{"formula": "D022 vanadium trialuminide", "sg": "I4/mmm, No. 139", "experiment": "formation enthalpy = -0.288 eV per atom (at 298 K, by calorimetry)", "xc": "DFT-PBE", "formation energy [eV/atom]": -0.3}
{"formula": "LiBaB3S6", "sg": "Cc, No. 9", "case": "+2% (001) biaxial strain", "xc": "DFT-PBE", "longest distance from B to its first shell of neighbours [Å]": 1.839, "strain normal to the (001) plane [%]": -2.261}
{"formula": "Ge5Si", "sg": "P3m1", "xc": "GW (G0W0 from PBEsol)", "calculated smallest direct gap [eV]": 0.970}
{"formula": "orthorhombic iron diselenide", "case": "+3% strain along the [001] axis, no transverse cell relaxation", "xc": "DFT (LDA)", "remark": "doubtful; without LO-TO splitting", "highest zone-center phonon frequency [cm-1]": 318}
{"formula": "ZrTiGe2", "sg": "P4/mmm", "xc": "DFT-PBE", "bulk modulus [GPa]": 108}
{"formula": "GaAlNSb", "sg": "Pmm2, No. 25", "xc": "r2SCAN+D3(BJ)", "density of states within about 0.2 eV of the Fermi level [states/eV per atom]": 0.279, "mean Fermi velocity [10⁵ m/s]": 8.052}
{"formula": "SbBO3", "sg": "P2_1/m, No. 11", "xc": "DFT-PBE", "formation energy [eV/atom]": -1.8}
{"formula": "CaMgFeH6", "sg": "F-43m, No. 216", "case": "-1.5% (110) biaxial strain", "xc": "DFT-PBEsol", "volume [Å³/atom]": 8}
{"formula": "emplectite CuBiS2", "case": "ε_[100] = -1.5%, uniaxial", "xc": "PET-OMAD-S (machine-learned potential)", "energy relative to the unstrained cell [meV/atom]": 0.781, "uniaxial stress, positive in tension [GPa]": -0.854}
{"formula": "W3Cu", "sg": "P2/m", "xc": "SCAN", "density of states within about 0.2 eV of the Fermi level [states/eV per atom]": 0.647}
{"formula": "WMo3SSe7", "case": "sheet", "xc": "GFN1-xTB (tight binding)", "mean electron effective mass [m_e]": 0.60}
{"formula": "Nb5C2N3", "sg": "R-3m", "case": "+1% biaxial strain in the (10-10) plane", "xc": "PET-MAD-S 1.6 (machine-learned potential)", "volume [Å³/atom]": 11}
{"formula": "LiPdGa2", "sg": "Fm-3m, No. 225", "case": "at 5 GPa", "xc": "PET-MAD-S 1.6 (machine-learned potential)", "bulk modulus [GPa]": 102}
{"formula": "AsAl2BN4", "sg": "Cm, No. 8", "case": "at 2 GPa", "xc": "SCAN", "hole mass (harmonic mean over directions) [m_e]": 1.019}
{"formula": "Bi2ZrWO8", "sg": "C2, No. 5", "xc": "DFT-PBEsol", "remark": "doubtful", "mean electron effective mass [m_e]": 0.85}
{"formula": "SnSi5", "sg": "P3m1", "xc": "PBE0@PBE", "calculated band gap [eV]": 1.3}